Calculated properties

InAlB2P4 (space group R3m); PW91 (remark: doubtful: the average over energy may be far from the value at the Fermi level itself, and can even change the other way); density of states within about 0.4 eV of the Fermi level 0.079 states/eV per atom
trigonal In$_{2}$Al$_{2}$As$_{3}$N (space group P3m1); DFT-PBEsol; density of states within about 0.4 eV of the Fermi level 0.080 states/eV per atom
TiVS4 (space group P-3m1), neutral Ti vacancy, under -2.4% of biaxial strain in the (0001) plane, 24-atom cell; DFT (LDA); density of states within about 0.4 eV of the Fermi level 0.626 states/eV per atom
tetragonal CaBe$_{2}$Ge$_{2}$ (space group P4/nmm), neutral Vac$_{\mathrm{Ge}}$ (5-fold site), calculated in a cell of 30 atoms; DFT-PBEsol; density of states within about 0.4 eV of the Fermi level 0.166 states/eV per atom
MoTiSe2Te2 (space group P3m1), neutral Te-on-Se antisite (next to 3 Mo), 24-atom cell; r2SCAN+D3(BJ); density of states within about 0.4 eV of the Fermi level 0.326 states/eV per atom
orthorhombic Ta$_{2}$NbGe$_{6}$ (space group C222), vanadium substituting for tantalum, 1 out of 8; DFT-PBEsol; density of states within about 0.4 eV of the Fermi level 0.361 states/eV per atom
fcc magnesium, neutral Mg$_{\mathrm{i}}$, calculated in a cell of 27 atoms; DFT-PBEsol; density of states within about 0.4 eV of the Fermi level 0.418 states/eV per atom
Pt2SSe2Te (space group Pm), As substituting for Se (site 1 of 2), 1 in 8; PBE+D3(BJ); density of states within about 0.4 eV of the Fermi level 0.285 states/eV per atom
monoclinic Zr$_{2}$TiPtSi$_{4}$ (space group Pm), -2% biaxial strain in the (001) plane, indexed on the ordered cell; DFT-r2SCAN (remark: doubtful: the average over energy may be far from the value at the Fermi level itself, and can even change the other way); density of states within about 0.4 eV of the Fermi level 0.487 states/eV per atom
rhombohedral Co$_{3}$Sn$_{2}$S$_{2}$ (space group R-3m); DFT-PBE; density of states within about 0.4 eV of the Fermi level 0.541 states/eV per atom; spin polarisation near the Fermi level 16.42 %; largest spin moment on one atom 0.226 μB [expt.: ordered moment 0.33 μB (rhombohedral shandite, single crystal, for Co, 10 K, SQUID hysteresis loop)]
orthorhombic Ti$_{5}$VO$_{10}$ (space group Amm2), N$_{\mathrm{O}}$ (site 1 of 6), dopant: N, 5%; DFT-r2SCAN; density of states within about 0.4 eV of the Fermi level 0.400 states/eV per atom; spin polarisation near the Fermi level 53.52 %; net spin moment of the cell 6.975 μB; largest spin moment on one atom 1.693 μB
L12 Pt$_{3}$Pb (space group Pm-3m); DFT-PBEsol; density of states within about 0.4 eV of the Fermi level 0.317 states/eV per atom